DFT results

Pd3P2S8 [P-3m1]
functional: r2SCAN+rVV10
remark: without LO-TO splitting
ω_max(Γ): 717 1/cm
lab value: highest zone-centre phonon = 720 cm⁻¹ (Raman)

RuYCaSrO₆ [#7]
functional: DFT-r2SCAN
remark: without LO-TO splitting
ω_max(Γ): 746 1/cm

BaLaCuTe2Se [Cmcm]
functional: r2SCAN+rVV10
remark: without LO-TO splitting
ω_max(Γ): 183 1/cm

NdMgSi2 [I41/amd]
functional: DFT-r2SCAN
remark: without LO-TO splitting
ω_max(Γ): 472 1/cm

RbAg₃Se₂ (rubidium silver selenide) [#12]
functional: DFT-r2SCAN
remark: without LO-TO splitting
ω_max(Γ): 170 1/cm

CuTi₂O₅ (copper titanium oxide) [#15]
functional: DFT-r2SCAN
remark: without LO-TO splitting
ω_max(Γ): 796 1/cm

Ca2YAgS4 [P2/m]
functional: DFT-r2SCAN
remark: without LO-TO splitting
ω_max(Γ): 296 1/cm

SiAs₄Te₇ [#164]
functional: r2SCAN+rVV10
remark: has imaginary modes; without LO-TO splitting
ω_max(Γ): 253 1/cm